[MS-B86bl] AlB₄Sb₃As₂ in R3m (remark: doubtful: the cell's symmetry or starting geometry may have kept it from a lower structure): density of states within about 0.2 eV of the Fermi level = 0.268 states/eV per atom
[PET-OMAD-S (machine-learned potential)] orthorhombic Ni₄B₃: volume = 8.2 Å³ per atom; vs measured: volume = 8.36 Å³/atom (diffraction)
[PET-MAD-S 1.6 (machine-learned potential)] MgPd₅Al₂ in I4/mmm: lowest optical phonon at the zone centre (negative if imaginary) = 97.12 cm⁻¹
[MACE-MPA-0 (machine-learned potential)] CoMo₂Ni₃GeSi₅ in P4mm: volume = 12.5 Å³ per atom